Within DD-RSH-CAM, the point defect P_S in HfS3 (space group P21/m, monoclinic) (Wyckoff 2e, x = 0.03, y = 0.25, z = 0.83) is found to have a trap level Et − Ev (0/−1) of 1.43 eV and a trap depth Ec − Et (0/−1) of 0.82 eV. The (101) face of cotunnite-type BaBrCl (top layer Br, then Ba, from the bulk band edges) was studied in r2SCAN+rVV10, where its EA equals 2.01 eV. The S_P–V_P pair in zinc-blende InP (space group F-43m, cubic) was studied in HSE06 (remark: the host may rearrange around S_P–v_P(0); shallow levels aren't counted), where its most negative thermodynamically stable charge state equals 0 e. The (100) surface of Nb9O21(PO4) (space group I-4) (ending in half a plane of O over NbO2) was studied in r2SCAN, where its mean of the two principal surface stresses (tension positive) equals 1.2 N/m. Within r2SCAN+rVV10 with HSE06 band edges, the point defect V_Mg in AlInMgTe4 (space group I-4, tetragonal) (remark: further charges may be stable) is found to have a trap level Et − Ev (+1/0) of 0.38 eV, a trap depth Ec − Et (+1/0) of 1.80 eV, a trap level Et − Ev (−1/−2) of 1.09 eV and a trap depth Ec − Et (−1/−2) of 1.09 eV. The point defect H_i in AsBa2BrSe3 (space group Pnma, orthorhombic) was studied in r2SCAN+rVV10 with HSE06 band edges, where its no. of unpaired electrons for defect charge +1 equals 0.00, its no. of unpaired electrons for defect charge 0 equals 1 and its no. of unpaired electrons for defect charge -1 equals 0.00. Within r2SCAN+rVV10, the (001) surface of C2H6CdO6 (space group P21/c) (ending in HO over half a plane of H, H and CO, from the bulk band edges) is found to have a valence band maximum below the vacuum level of 7.22 eV. Within r2SCAN+rVV10, GeMnTe4 (space group P2/m, monoclinic) is found to have a formation enthalpy of -0.16 eV/atom. The (10-10) face of AlB2-type B2Mn (top layer half a plane of Mn, then B) was studied in r2SCAN, where its site-projected magnetic moment of the outermost Mn atoms equals 3.09 Bohr magnetons. Within r2SCAN, a random solid solution of (CuxAu1−x)2O (x = 0.75) (space group Pn-3m, cubic) is found to have an average Cu–O nearest-neighbor distance of 1.84 Å and an average Au–O nearest-neighbor distance of 2.05 Å. Experiment gives CTa2 (hexagonal) a cohesive energy of 8.58 eV per atom (atomization energy from thermochemical data at 298 K). α-CTa2 (space group P-3m1, trigonal) was studied in r2SCAN, where its DOS at EF with SOC equals 0.19 per eV per atom and its SOC-corrected cohesive energy equals 8.26 eV/atom. The (013) surface of NbIrS4 (space group Pmn21) (ending in S over S (out of IrS2), half a plane of S, Nb (out of Nb2S), S, IrS, NbS and S, from the bulk band edges) was studied in HSE06, where its valence band maximum below the vacuum level equals 6.34 eV. The point defect V_Cd in Cd2GeP4Si (space group I-4, tetragonal) (Wyckoff site 2c, atomic coordinates 0, 0.5, 0.25) was studied in HSE06 (remark: further charges may be stable), where its trap level Et − Ev (+4/+2) equals 0.10 eV, its trap depth Ec − Et (+4/+2) equals 1.98 eV, its trap level Et − Ev (+2/−1) equals 0.39 eV, its trap depth Ec − Et (+2/−1) equals 1.70 eV, its trap level Et − Ev (−1/−2) equals 0.57 eV and its trap depth Ec − Et (−1/−2) equals 1.51 eV. Within r2SCAN+U+rVV10, Cl10CoW2 (space group Cc, monoclinic) is found to have a nearest-neighbour bond length d(W–Cl) of 2.27 Å and a nearest-neighbour bond length d(Co–Cl) of 2.37 Å. The point defect V_O in X2-O5SiY2 (space group C2/c, monoclinic) (at (0.09, 0.5, 0.14), Wyckoff 8f) was studied in r2SCAN with HSE06 band edges (remark: further charges may be stable), where its trap level Et − Ev (+2/0) equals 3.62 eV, its trap depth Ec − Et (+2/0) equals 2.89 eV, its trap level Et − Ev (0/−1) equals 6.05 eV, its trap depth Ec − Et (0/−1) equals 0.46 eV, its trap level Et − Ev (−1/−2) equals 6.46 eV and its trap depth Ec − Et (−1/−2) equals 0.05 eV. Interstitial H in Ca2Ti3O8 (space group C2/m) (in the growth that favours it most) was studied in r2SCAN with HSE06 band edges (remark: further charges may be stable), where its energy of defect formation with the Fermi level at the gap centre equals -0.16 eV. The (110) surface of La3Au3Bi4 (space group I-43d) (ending in half a plane of Bi over LaAu) was studied in r2SCAN+rVV10, where its workfunction equals 4.20 eV. The As_Ga–Ga_As pair in ZB AsGa was studied in r2SCAN, where its E_bind (> 0 is attractive) for As_Ga⁺² + Ga_As⁻¹ -> (As_Ga-Ga_As)⁺¹ equals 1.88 eV, its E_bind (> 0 is attractive) for As_Ga⁺¹ + Ga_As⁻¹ -> (As_Ga-Ga_As)⁰ equals 2.08 eV and its E_bind (> 0 is attractive) for As_Ga⁰ + Ga_As⁻² -> (As_Ga-Ga_As)⁻² equals 1.41 eV. Ti on Hf's site in HfZrO4 (space group Pc) (an ordered alloy) was studied in r2SCAN (remark: the host may rearrange around Ti_Hf(+2)), where its trap level Et − Ev (+2/+1) equals -0.24 eV. F on S's site in AgBi2InS5 (space group Cmc21) (site 4a at 0 0.43 0.93) was studied in r2SCAN with HSE06 band edges, where its full width at half maximum of the emission band at 300 K for hole capture at charge 0 equals 0.44 eV. The (001) face of FeB-type CuEu (top layer Cu, then Eu) was studied in r2SCAN, where its site-projected magnetic moment of the outermost Eu atoms equals 6.91 Bohr magnetons. The point defect K_Tb in KS2Tb (space group R-3m, rhombohedral) was studied in r2SCAN+rVV10 with HSE06 band edges (remark: further charges may be stable), where its spectral width of the emission at T = 300 K (e⁻ capture, initial q = -1) equals 0.41 eV. The point defect H_i in Ga2SbSe4 (space group P4/nnc, tetragonal) was studied in r2SCAN+rVV10 with HSE06 band edges, where its no. of unpaired electrons for defect charge +1 equals 0.00, its no. of unpaired electrons for defect charge 0 equals 1 and its no. of unpaired electrons for defect charge -1 equals 0.00. Interstitial H in Ca4Nb2O9 (space group P21/c) (in the growth that favours it most) was studied in r2SCAN with HSE06 band edges (remark: further charges may be stable), where its energy of defect formation with the Fermi level at the gap centre equals 0.37 eV. Within r2SCAN with HSE06 band edges, the point defect Ge_Ti in GeO4Ti (space group P21/c, monoclinic) (at the chemical potential limit most favorable to the defect) (remark: Its formation energy is below zero at every Fermi level, so either the crystal takes up this defect in bulk, or a competing phase that would limit it isn't listed) is found to have an E_form at the VBM (q = +2) of 0.48 eV, an E_form at the VBM (q = +1) of -0.41 eV and an E_form at the VBM (q = 0) of -0.30 eV. The S–Zn exchange defect in pyrite-type S2Zn (charge: 0) was studied in r2SCAN, where its formation energy of a pair of neighbouring anti-site defects equals 4.35 eV. Within r2SCAN, the (111) surface of Ta3Ni2Si (space group Fd-3m) (ending in half a plane of Ta over Si and, on the other side, ending in half a plane of Ta over 3 Ni) is found to have a mean surface energy γ of 2.86 J/m2 and an average of the principal surface stresses (mean of both faces, tension positive) of 3.0 N/m. The point defect Zn_i in BeTe4Zn3 (space group P-43m, cubic) was studied in HSE06 (remark: further charges may be stable), where its trap level Et − Ev (+2/+1) equals 1.17 eV, its trap depth Ec − Et (+2/+1) equals 1.61 eV, its trap level Et − Ev (+1/0) equals 1.37 eV, its trap depth Ec − Et (+1/0) equals 1.41 eV, its trap level Et − Ev (0/−2) equals 2.67 eV and its trap depth Ec − Et (0/−2) equals 0.11 eV. Within HSE06, the (1-23) face of ordered Ge0.1875Si0.8125 (space group P1, triclinic) (top layer GeSi7, then Ge2Si6, from the bulk band edges) is found to have an EA of 4.24 eV. When Ca5(BO3)3F (Cm) is measured, the volume is 12.59 Å³/atom (diffraction). Within r2SCAN, Ca5(BO3)3F (space group Cm) is found to have a mean atomic volume of 12.6 A^3/atom. Within r2SCAN, the (010) face of β-O7Si2Y2 (space group C2/m, monoclinic) (top layer Y, then 2 O) is found to have a calculated surface band gap of 4.36 eV. The point defect Se_S in Ag2Ga2S3Se (space group C2, monoclinic) (growth environment most conducive to this defect, lattice site 4c (0.25, 0.23, 0.29)) was studied in r2SCAN with HSE06 band edges, where its E_form at the VBM (q = 0) equals 0.03 eV.